Simulation summary

RuCoNi₂Si₈ (space group R3̄m), external pressure of 12 GPa / HSE / volume: 12 Å³/atom
BaSrTl4Te4 (space group P2/m) / r2SCAN+rVV10 / volume: 37 Å³/atom
Fe₂S₃ (space group C2/m) / GGA-PBEsol / volume: 15 Å³/atom
CrGeAl₂ (space group I4/mmm), external pressure of 20 GPa / r²SCAN / volume: 13 Å³/atom
Ag₆AsPO₈ (space group R3) / GGA-PBEsol / volume: 14 Å³/atom
Ni2AgCu5 (space group Pmm2), -3% uniaxial strain along [100] / GGA-PBEsol / volume: 12 Å³/atom
TaNbPd₄ (space group Cmmm) / GGA-PBEsol / volume: 16 Å³/atom
Co₂NiCu₂ (space group C2/m), -2% uniaxial deformation along [010] / EAM (force field) / volume: 11 Å³/atom
Ir₄Mn (space group C2/m), external pressure of 4 GPa / PET-OMat-S (machine-learned potential) / volume: 14 Å³/atom
K2NiF4-type Ca2SiO4 (space group I4/mmm), at 16 GPa / HSE / volume: 10 Å³/atom; vs measured: Ca2SiO4 (P21/c) at ambient pressure: volume 12.36 Å³/atom (diffraction)
PtFePdNi (space group P2/m) / HISS / volume: 14 Å³/atom
C₁₀H₈Br₂Cl₂N₂Pt (space group P1̄) / optB88-vdW / volume: 13 Å³/atom; vs measured: volume 13.07 Å³/atom (150 K, diffraction)
phenanthrene (C₁₄H₁₀), external pressure of 3 GPa / r2SCAN+D3(BJ) / volume: 8 Å³/atom; vs measured: C14H10 (P21) at ambient pressure: volume 10.09 Å³/atom (diffraction)
Ir7Cd (space group Fm-3m) / rMS-RPBEl / volume: 14 Å³/atom
ZrSn2PtS8 (space group P3m1), +2% uniaxial strain along [1-100] / rev-vdW-DF2 / volume: 22 Å³/atom
LiTePSe (space group R3m) / PET-MAD-S 1.6 (machine-learned potential) / volume: 27 Å³/atom
Ni₂CuSn₄ (space group R3̄m) / PET-OMAD-S (machine-learned potential) / volume: 18 Å³/atom
Ni₂AuAgSn₄ (space group P2/m) / r2SCAN+rVV10 / volume: 19 Å³/atom
ZrNiGe₂ (space group P4/nmm) / r²SCAN / volume: 16 Å³/atom
WS₂ (space group P6̄m2), under biaxial strain of +1.5% in the (0001) plane / rev-vdW-DF2 / volume: 19 Å³/atom; vs measured: unstrained WS2 (R3m): volume 17.74 Å³/atom (diffraction)
Zr₂Ru₃PtSi₂Ge (space group Amm2) / GGA-PBEsol / volume: 15 Å³/atom
La₆IrO₁₂ (space group R3̄), under biaxial strain of +2% in the (0001) plane / GGA-PBEsol / volume: 16 Å³/atom
SnPtS₄ (space group P3m1) / r2SCAN+rVV10 / volume: 21 Å³/atom
NiAs-type NbS, -3% uniaxial deformation along [11̄00] / HSE / volume: 15 Å³/atom; vs measured: unstrained NbS (P63/mmc): volume 15.42 Å³/atom (diffraction)
Nb₃Ag (space group Pm3̄n) / PET-OMat-S (machine-learned potential) / volume: 18 Å³/atom
Sn₂GeSeTe₂ (space group P3m1) / GGA-PBEsol / volume: 28 Å³/atom
Cu₉InSn₂ (space group P4/mmm) / r²SCAN / volume: 14 Å³/atom
hexagonal NbB₂ / GGA-PBEsol / volume: 9 Å³/atom
Cs₂NiTeO₆ (space group P3̄m1) / r²SCAN / volume: 18 Å³/atom
Ni₃InSn₃ (space group Cm) / MACE-MPA-0 (machine-learned potential) / volume: 18 Å³/atom
V₂FeCu₅ (space group P4̄m2) / GGA-PBEsol / volume: 12 Å³/atom
CSe₂ (space group P4₂/mnm), external pressure of 6 GPa / HSE06+D3 / volume: 22 Å³/atom